Simulation summary

compound; space group; system; method; result; experimental value
A15 Nb3Sn; Pm-3n; -; PBEsol; mean atomic volume 18.2 Å³ per atom; volume = 18.49 Å³/atom (diffraction)
2H-carborundum; P6₃mc; (101̄0) plane strained biaxially by -2.25%, remaining dimensions unchanged; PET-OMat-S+D3(BJ) (machine-learned potential); "E_strain 19.32 meV atom⁻¹; average in-plane stress (tensile positive) -13.99 GPa"; -